Computed values

crystal & space group & system & method & remark & result & experiment \\
\hline
ordered Mg$_{0.5}$Zn$_{0.5}$O & P3m1 & P3m1 order with 33% unlike pairs & DFT-LDA & doubtful: it includes the strain energy of another functional's geometry & energy relative to the P3m1 order with 17% unlike pairs -3.610 meV/atom & - \\
TlAlAs$_{2}$ & P4/mmm & at 4.5 GPa & DFT (PBE) & doubtful & density of states within about 0.2 eV of the Fermi level 0.350 states/eV per atom & - \\
SnZn2O3 & Imm2 & - & PW91 & doubtful: it includes the strain energy of another functional's geometry & formation energy -1.40 eV/atom & - \\
CoFe2Pt4Ni5 & Pmm2 & - & DFT-LDA & - & density 14.44 g/cm³; mean distance to the nearest neighbour 2.530 Å; lattice constant a 3.619 Å; lattice constant b 3.621 Å; lattice constant c 10.92 Å; mean distance from the Co site to its 12 nearest neighbours 2.537 Å & - \\
Hf$_{2}$S$_{2}$SeTe & Pm & -1.5% uniaxial strain along [010], other dimensions held & PBE+D3(BJ) & - & mean distance to the nearest neighbour 2.591 Å; shortest distance from Te to its first shell of neighbours 2.833 Å; longest distance from Te to its first shell of neighbours 2.937 Å & - \\
ScPb2NbO6 & Pmm2 & -3% biaxial strain in the (010) plane & DFT (PBEsol) & - & lattice constant a 3.882 Å; lattice constant b 8.232 Å; lattice constant c 4.105 Å; density 8.206 g/cm³; mean distance to the nearest neighbour 2.030 Å; shortest distance from O to its first shell of neighbours 1.836 Å & - \\
vanadium monoxide & R$\bar{3}$m & +1% uniaxial strain along [0001] & DFT (PBE) & - & largest spin moment on one atom 1.905 μB; energy relative to the unstrained cell 0.471 meV/atom; uniaxial stress, positive in tension 1.858 GPa & - \\
Li2BiNbO6 & Amm2 & -3% uniaxial strain along [010] & DFT (PBEsol) & - & volume 14.9 Å³/atom & - \\
Ti$_{2}$Si$_{2}$MoC$_{5}$ & R3m & -0.5% biaxial strain in the (10-10) plane & PET-MAD-S 1.6 (machine-learned potential) & - & energy relative to the unstrained cell 0.638 meV/atom; mean in-plane stress, positive in tension -1.870 GPa & - \\
Pd$_{5}$InP & P4/mmm & - & WC & - & density of states within about 0.2 eV of the Fermi level 0.161 states/eV per atom & - \\
monoclinic LaTaO4 & P21/c & - & DFT (PBEsol) & - & volume 13.4 Å³/atom & volume 13.58 Å³/atom (diffraction) \\
vanadium dioxide & Fd$\bar{3}$m & - & revTPSS & - & density of states within about 0.4 eV of the Fermi level 0.661 states/eV per atom; spin polarisation near the Fermi level 65.56 %; largest spin moment on one atom 0.848 μB & - \\
Na2SeO4 & Fddd & +0.8% uniaxial strain along [001] & LAK & - & theoretical smallest direct gap 4.029 eV & - \\
HfPtSe$_{2}$Te$_{2}$ & P2/m & at 3 GPa & r2SCAN meta-GGA & - & longest distance from Pt to its first shell of neighbours 2.759 Å; change in volume -9.422 % & - \\
wurtzite Si$_{0.5}$Ge$_{0.5}$ & - & - & PW91 & - & volume 22.3 Å³/atom & - \\
MgCd$_{2}$SnO$_{4}$ & P3m1 & - & SevenNet-0 (machine-learned potential) & - & volume 16.4 Å³/atom & - \\